AlCu2Sc (space group Fm-3m) (on the lattice of ScCu2Ga) was studied in LDA, where its C44 equals 83.39 GPa, its ν_VRH equals 0.307, its longitudinal wave velocity of the polycrystalline aggregate equals 6.021 km s⁻¹, its transverse elastic wave velocity in the polycrystal equals 3.175 km s⁻¹ and its Debye temperature from elastic constants equals 441.5 K.

TiSiC2 (space group P3m1) was studied in PET-MAD-S 1.6 (machine-learned potential), where its C44 equals 94.06 GPa, its ν_VRH equals 0.280, its longitudinal wave velocity of the polycrystalline aggregate equals 9.482 km s⁻¹, its transverse elastic wave velocity in the polycrystal equals 5.240 km s⁻¹ and its Debye temperature from elastic constants equals 765.3 K.

Within PET-OMAD-S (machine-learned potential), anti-CdI2-type tantalum hemicarbide (at 9 GPa) is found to have a C44 of 105.5 GPa, a ν_VRH of 0.305, a longitudinal wave velocity of the polycrystalline aggregate of 5.263 km s⁻¹, a transverse elastic wave velocity in the polycrystal of 2.790 km s⁻¹ and a Debye temperature from elastic constants of 393.7 K.

Within PET-OMat-S (machine-learned potential), PdNi3 (space group P6_3/mmc) is found to have a C44 of 44.16 GPa, a ν_VRH of 0.355, a longitudinal wave velocity of the polycrystalline aggregate of 5.230 km s⁻¹, a transverse elastic wave velocity in the polycrystal of 2.481 km s⁻¹ and a Debye temperature from elastic constants of 362.7 K.

Zr2HfCN2 (space group I4mm) was studied in MACE-MPA-0 (machine-learned potential), where its C44 equals 146.0 GPa, its ν_VRH equals 0.239, its longitudinal wave velocity of the polycrystalline aggregate equals 7.284 km s⁻¹, its transverse elastic wave velocity in the polycrystal equals 4.265 km s⁻¹ and its Debye temperature from elastic constants equals 611.0 K.

Within PET-OMat-S (machine-learned potential), HgZnS2 (space group P63mc) is found to have a C44 of 21.54 GPa, a ν_VRH of 0.325, a longitudinal wave velocity of the polycrystalline aggregate of 3.863 km s⁻¹, a transverse elastic wave velocity in the polycrystal of 1.969 km s⁻¹ and a Debye temperature from elastic constants of 229.6 K.

Al2PAs (space group R3m) was studied in PET-OMAD-S (machine-learned potential), where its C44 equals 33.79 GPa, its ν_VRH equals 0.281, its Vickers hardness HV from an empirical formula equals 5.831 GPa, its longitudinal wave velocity of the polycrystalline aggregate equals 6.429 km s⁻¹, its transverse elastic wave velocity in the polycrystal equals 3.548 km s⁻¹ and its Debye temperature from elastic constants equals 422.4 K.

Experimentally, YVO4 (I41/amd) has a C44 of 48.2 GPa (zircon, 300 K, ultrasonic). Experimentally, YVO4 (I41/amd) has a Poisson's ratio of 0.33 (single crystal, Nd-doped). Within PET-OMAD-S (machine-learned potential), yttrium orthovanadate (space group I4_1/amd) is found to have a C44 of 43.12 GPa, a ν_VRH of 0.335, a longitudinal wave velocity of the polycrystalline aggregate of 6.812 km s⁻¹, a transverse elastic wave velocity in the polycrystal of 3.394 km s⁻¹ and a Debye temperature from elastic constants of 480.5 K.

Within PBEsol, InNaF2 (space group R-3m) is found to have a C44 of 19.88 GPa, a ν_VRH of 0.323, a longitudinal wave velocity of the polycrystalline aggregate of 3.973 km s⁻¹, a transverse elastic wave velocity in the polycrystal of 2.030 km s⁻¹ and a Debye temperature from elastic constants of 273.6 K.

Within PET-OMAD-S (machine-learned potential), AlB2P2As (space group I-4m2) is found to have a C44 of 87.09 GPa, a ν_VRH of 0.250, a Vickers hardness HV from an empirical formula of 10.95 GPa, a longitudinal wave velocity of the polycrystalline aggregate of 7.957 km s⁻¹, a transverse elastic wave velocity in the polycrystal of 4.595 km s⁻¹ and a Debye temperature from elastic constants of 616.5 K.

L12 Pd3La was studied in LDA, where its C44 equals 61.70 GPa, its ν_VRH equals 0.330, its longitudinal wave velocity of the polycrystalline aggregate equals 4.468 km s⁻¹, its transverse elastic wave velocity in the polycrystal equals 2.250 km s⁻¹ and its Debye temperature from elastic constants equals 289.7 K.

In the lab, YS (Fm-3m) shows a C44 of 30 GPa, a Poisson's ratio of 0.284 (NaCl type, polycrystal), a longitudinal speed of sound of 5.79 km/s (from the elastic constants, on a single crystal), a transverse speed of sound of 3.18 km/s (from the elastic constants, on a single crystal) and a Debye temperature of 358 K (single crystal, calorimetric, low-temperature specific heat). Within PBE, rock-salt YS (space group Fm-3m) is found to have a C44 of 23.58 GPa, a ν_VRH of 0.296, a longitudinal wave velocity of the polycrystalline aggregate of 5.695 km s⁻¹, a transverse elastic wave velocity in the polycrystal of 3.063 km s⁻¹ and a Debye temperature from elastic constants of 368.5 K.